Calculations on O5 Ti4 (I4/m) with r2SCAN yield a formation energy of -2.95 eV per atom. With r2SCAN+DMFT at 600 K with no U on the anions, we obtain for LiNiPO4 (Cmcm) an E(α = 5 μm⁻¹) in DMFT (insulator) of 6.3 eV, a DMFT solar absorptance of a 200 nm film of 0.0 %, an α_DMFT(λ = 633 nm) of 0.0 per μm, a reflectance at a wavelength of 633 nm from dynamical mean-field theory of 7 % and an energy gap of the paramagnetic state in the DFT+DMFT calculation of optical properties of 5.1 eV. When LiNiPO4 (Pnma) is measured, the optical gap is 5.1 eV (powder, main absorption edge in diffuse reflectance). With r2SCAN+rVV10, we obtain for AgCu2SbS4 (I-42m) a mean atomic volume of 20.5 Å³ per atom. Calculations on MoPd3 (R-3m) with r2SCAN yield a ρ(300 K) for 8 nm × 8 nm wire (r2SCAN, SOC-corrected where applicable) of 17.9 μΩ cm, a Drude momentum relaxation time of electrons at 300 K in r2SCAN, with any spin-orbit coupling correction included of 6.8 fs, a phonon contribution to the resistivity at 77 K from Ziman's formula with the r2SCAN functional and any spin-orbit coupling (SOC) correction of 2.94 μΩ cm, a Drude plasma energy at the r2SCAN level, with any correction for the spin-orbit interaction of 6.74 eV, a r2SCAN phonon-limited temperature coefficient of resistivity α at 300 K with any correction for spin-orbit coupling of 0.352 % per K and a ratio of worst-direction to best-direction resistivity in r2SCAN, after any SOC correction of 2.61. Calculations on C1 Sc1 Ta1 (R-3m) with r2SCAN yield a mean atomic volume of 15.3 Å³ per atom. Calculations on AlB2-type ZrB₂ with r2SCAN yield a theoretical density of 6.07 g/cc, a signed distance to the hull of all other phases (positive above) of -279 meV per atom, a cohesive energy of 7.09 eV per atom and a DOS at the Fermi level of 0.09 per eV per atom. In experiments on it, the density is 6.1 g/cm³ (pore-free) and the cohesive energy is 484.15 kcal/mol (derived from formation enthalpy at 298 K). With r2SCAN, we obtain for Tl3O4 (Fd-3m) a total magnetic moment per atom of 0.00 μ_B/atom. With r2SCAN, we obtain for Au5 V1 (Cmmm) a calculated energy band gap of 0.00 eV. Calculations on HfNiSn half-Heusler with derived from AMSET without the carriers' screening of phonons (r2SCAN's bands fitted to HSE06's, with spin-orbit coupling), and from the phonons' Boltzmann equation (r2SCAN) yield an n-type zT_max at 600 K with κ_lat extrapolated from 300 K of 0.41. With vdW-DF-cx, we obtain for Hf1 Te5 (Cmcm) a calculated energy band gap of 0.00 eV. Experiment gives it a band gap of 0.02 eV (single crystal, Arrhenius fit of resistance). With HSE06, we obtain for Ge1 Mg4 Si1 (R-3m) a mean atomic volume of 21.4 Å³ per atom. With strained cells' stresses (r2SCAN), we obtain for Cu1 Ga3 P2 Se2 (P-4m2) (temperature: 600, bands: hse06, carriers: holes, doping: 19) a longitudinal (P-wave) modulus fed into AMSET of 137 GPa. With Boltzmann equation in r2SCAN+U, with Ni's mass set to 26, we obtain for Ni1 O10 P2 Ti2 (P2₁/c) (temperature: 300, grain: 20, mass of: Ni, mass: 26.0) (remark: without scattering by spins) an average lattice thermal conductivity at 300 K (BTE, r2SCAN+U) with the atomic mass of one element changed of 6.33 W/(m·K), a lattice thermal conductivity along the most conductive direction at 300 K from the Boltzmann transport equation (r2SCAN+U, atomic mass of one element changed) of 7.10 W/(m·K), a r2SCAN+U BTE phonon thermal conductivity κph in the direction of poorest heat conduction at 300 K, with one element's atomic mass changed of 5.81 W/(m·K), a lattice thermal conductivity anisotropy ratio κ_max/κ_min at 300 K (BTE, r2SCAN+U, one element's mass changed) of 1.22, an average κL without isotope scattering at 300 K (r2SCAN+U BTE, one element's mass changed) of 6.35 W/(m·K) and an a-axis lattice thermal conductivity at 300 K (BTE, r2SCAN+U, atomic mass of one element modified) of 6.46 W/(m·K). Calculations on Au4 La8 Pd1 (R-3m) with PBEsol yield a formation energy of -0.41 eV per atom. With r2SCAN+rVV10, we obtain for Cd2 Se1 Te2 Zn1 (I-4m2) a mean atomic volume of 30.3 Å³ per atom. With r2SCAN, we obtain for Fe1 O6 Sb1 Sr1 (P312) a maximum local moment m_max of 2.36 μ_B, a μ0M of 0.00 T and a min(E_non-FM) − EFM of -8 meV per magnetic atom.